First-principles data

crystal	space group	case	method	remark	calculated lowest direct bandgap [eV]	observed
thortveitite-type Mg₂As₂O₇	-	+2% biaxial strain in the (001) plane	PBE0@PBE	-	5.588	-
trigonal Mo1 S2 Se6 W3	P3m1, #156	-1.6% biaxial strain in the (0001) plane	PBE+D3(BJ)	-	0.865	-
monoclinic Al1 Ga2 In1 N3 P1	Pm, #6	-1% biaxial strain in the (001) plane	HSEsol	-	0.539	-
Cd3SiO5	P4/nmm	+1% biaxial strain in the (001) plane	HSE06@PBE	-	2.450	-
tetragonal Ba1 Hf2 O6 Sr1	P4/mmm, #123	-	HSE06	-	5.497	-
orthorhombic Ge1 Si1	Pmma, #51	+2.4% uniaxial strain along [001]	PBEsol	doubtful: the gap is so narrow that the bands may be crossed or inverted	0.570	-
pyrite-type SnO2	Pa-3	-2% biaxial strain in the (111) plane	PBE0@PBE	-	2.992	unstrained SnO2 (P42/mnm): band gap = 3.6 eV (bulk)
rhombohedral Li2 Nb1 O6 Sb1	R3̄, #148	-	vdW-DF-C09	-	2.827	-
trigonal Cd1 O2 Zn1	P3m1, #156	-	PBE0	-	1.968	-
trigonal Ge2 Mg1 O5 Pb1	P3m1, #156	-	rVV10	doubtful: the gap is so narrow that the bands may be crossed or inverted	0.176	-
rhombohedral Ge1 H2 Mo1 O6	R3̄, #148	-	HSE06	-	2.913	-
MoSSe	P-6m2	-	GW (G0W0 from PBEsol)	-	1.307	-
trigonal Al2 As1 Bi1	P3m1, #156	on the lattice of Al2AsSb	HSE06	-	0.280	-
Ga2AsSb	P3m1	-	PBEsol0	doubtful: the run may have ended in a false, metastable or unconverged electronic or spin state	0.702	GaAs0.5Sb0.5 (alloy, F-43m): band gap = 0.81 eV
tetragonal C5 Pb1 Si4	I4̄, #82	-	PBEsol	-	2.345	-
monoclinic Br4 Pb1 Sn1	P2/m, #10	-	PBE0	-	3.641	-
cubic Cu2 O1	Pn3̄m, #224	-1.2% biaxial strain in the (111) plane	LDA	-	0.444	unstrained Cu2 O1 (cuprite, Pn-3m): band gap = 2.17 eV
orthorhombic Lu1 Mg1 O4 Sc1	Aem2, #39	at 6 GPa	PBE	-	3.749	-
CaWO4	I41/a	-3% biaxial strain in the (001) plane, other dimensions held	HSE06@PBE	-	5.829	-
rock-salt BaS	-	+2% uniaxial strain along [001]	GW (G0W0 from PBE)	-	3.533	unstrained BaS (NaCl structure, Fm-3m): smallest direct gap = 3.94 eV (2 K, at X)
LaLuAl2O6	R32	-	HSE06	-	6.645	-
KAlMo2O8	P-3m1	+2.4% biaxial strain in the (0001) plane	LDA	-	3.753	-
tetragonal O2 Sr1	I4/mmm, #139	at 4 GPa	PBEsol	-	2.735	-
tetragonal Mg2 S1 Se1	P4̄m2, #115	-	GW (G0W0 from LDA)	-	4.090	-
rhombohedral As2 Cu3 K3	R3̄m, #166	+1.5% biaxial strain in the (0001) plane	PBEsol	-	1.244	-
monoclinic Li1 Nb1 O2 S1	Cc, #9	+2.25% biaxial strain in the (001) plane	PBE	-	0.819	-
Zr2S3Se	P3m1	at 1 GPa	PBE	-	0.992	-
hexagonal Ge1 S1	P6₃mc, #186	at 2 GPa	PBEsol	-	0.645	Ge1 S1 (Pnma) at ambient pressure: smallest direct gap = 1.6 eV (single crystal, room-temperature absorption)
Mg1 O2 Pb1	-	two-dimensional crystal, +3% biaxial strain in its plane	PBE+D3	-	3.259	-
orthorhombic Al1 N3 Sc1 Y1	Imm2, #44	+1.2% biaxial strain in the (001) plane	mBJ	-	2.129	-
cubic SrTiO3	Pm-3m	at 3 GPa	PBEsol	-	2.199	SrTiO3 (perovskite, Pm-3m) at ambient pressure: smallest direct gap = 3.75 eV (ellipsometry)
TiSnGe2O8	Cmmm	on the lattice of HfSnGe2O8	HSE06	-	3.455	-